How well do first-principles methods describe γ-glycine (C2H5O2N)?

Band gap: experiment: 4.86 eV (optical gap, UV-vis transmission) | calculated: vdW-DF2 4.91 eV; r2SCAN+D4 5.56 eV
Volume: experiment: 7.71 Å³/atom (100 K, diffraction) | calculated: r2SCAN+D4 7.56 Å³/atom; vdW-DF2 8.21 Å³/atom
Formation energy: experiment: -528.6 kJ/mol, or -0.5479 eV/atom (formation enthalpy, 298.15 K, Active Thermochemical Tables evaluation) | calculated: vdW-DF2 -0.546 eV/atom; r2SCAN+D4 -0.628 eV/atom